- Cu₃In₂AlO₆ (C2/m, monoclinic): HSE calculated band-gap energy 2.12 eV
- Rb2Pt3S4 (Fmmm): HSE calculated band-gap energy 2.42 eV
- GdFeNi2Cu2 (Cmmm): r²SCAN calculated band-gap energy 0.00 eV
- molybdenum dioxydifluoride (R32, rhombohedral): G0W0 with spin-orbit coupling calculated band-gap energy 5.95 eV
- Si₈C₈H₃ (P6₃, hexagonal): HSE calculated band-gap energy 3.66 eV
- Ca7(CN2)3F8 (R-3m): r2SCANh calculated band-gap energy 4.71 eV
- Mo₂SiO₈ (C2, monoclinic): vdW-DF3-opt2 calculated band-gap energy 1.56 eV
- Tl2SnTeS2 (Cmcm): DD-r2SCANH with spin-orbit coupling calculated band-gap energy 1.27 eV
- beryllium diiodide (Pna2₁, orthorhombic): DD-RSH-CAM with spin-orbit coupling calculated band-gap energy 5.70 eV
- LaSbTe3 (R3m): HSE calculated band-gap energy 0.97 eV
- GeSiB₅ (C2, monoclinic): HSE calculated band-gap energy 1.98 eV
- Ga₂Al₄O₉ (P3̄c1, trigonal): HSE calculated band-gap energy 6.67 eV
- CaSnN₂ (R3̄m, rhombohedral): HSEsol calculated band-gap energy 3.03 eV [measured: band gap 2.3 eV (UV-vis diffuse reflectance)]
- Pd₂HfS₆ (P3m1, trigonal): HSE calculated band-gap energy 0.58 eV
- Ba₂Pb₃O₈ (C2/m, monoclinic): HSE calculated band-gap energy 2.46 eV
- CsAuGe₂Cl₆ (Pa3̄, cubic): DD-r2SCANH with spin-orbit coupling calculated band-gap energy 5.44 eV